Within PBE+D3(BJ), trigonal ordered In0.75Ga0.25Se0.75S0.25 (space group P3m1) (-2% isotropic strain within the (0001) plane) is found to have an energy relative to the unstrained cell of 6.487 meV/atom and a mean in-plane stress, positive in tension of -1.851 GPa.

Within PET-OMat-S (machine-learned potential), MgPbS2 (space group P4/mmm) is found to have a shear modulus (Hill average) of 34.45 GPa, a Young's modulus (Hill average) of 86.42 GPa, an elastic constant C11 of 101.5 GPa, an elastic constant C12 of 54.39 GPa, an elastic constant C13 of 20.09 GPa and an elastic constant C33 of 135.8 GPa.

tetragonal ordered Zr0.5Hf0.5C (space group P4/mmm) was studied in PET-OMat-S (machine-learned potential), where its bulk modulus equals 229 GPa.

trigonal CuO2Zn (space group P3m1) was studied in MACE-MPA-0 (machine-learned potential), where its bulk modulus equals 127 GPa.

Within rSCAN, rhombohedral La2S6W (space group R-3) is found to have a computed band gap of 0.0 eV.

tetragonal AgLi5O2S (space group P4/mmm) was studied in MACE-MPA-0 (machine-learned potential), where its elastic constant C44 equals 28.56 GPa.

Within LDA, monoclinic Ge2PdPt3Si2 (space group Pm) is found to have a formation energy of -0.6 eV per atom.

Within PET-OMat-S (machine-learned potential), trigonal Fe2Mn (space group P-3m1) (-1.5% isotropic strain within the (0001) plane) is found to have a volume of 11 Å³ per atom.

Within PBE+D3(BJ), cubic As4Sn3 (space group Fd-3m) (remark: doubtful) is found to have a density of states within about 0.4 eV of the Fermi level of 0.516 states/eV per atom.

Within LAK, orthorhombic HfSi (space group Cmmm) is found to have a volume of 18 Å³ per atom. Measurements on HfSi (Pnma) find a volume of 16.97 Å³/atom (diffraction).

Within PET-OMAD-S (machine-learned potential), trigonal GaIn2N3 (space group P-3m1) (+2.25% isotropic strain within the (10-10) plane) is found to have an energy relative to the unstrained cell of 11.00 meV/atom and a mean in-plane stress, positive in tension of 6.633 GPa.

ZrMoO2 (space group P-6) was studied in WC (remark: doubtful: it includes the strain energy of another functional's geometry), where its formation energy equals -1.7 eV per atom.

trigonal ordered ReSe1.5Te0.5 (space group P3m1) was studied in PBE+D3(BJ), where its density of states within about 0.2 eV of the Fermi level equals 0.787 states/eV per atom, its spin polarisation near the Fermi level equals 18.04 % and its largest spin moment on one atom equals 0.398 μB.

rhombohedral ordered HgSe0.25Te0.75 (space group R-3m) was studied in PBEsol, where its lowest optical phonon at the zone centre (negative if imaginary) equals 35.50 cm⁻¹.

Within PET-MAD-S 1.6 (machine-learned potential), YGa2AlN4 (space group Pm) is found to have a bulk modulus of 166 GPa.

Within PBEsol, tetragonal Sn (space group P4/nmm) is found to have a volume of 28 Å³ per atom. In experiments on Sn (I41/amd), the volume is 27.05 Å³/atom (diffraction).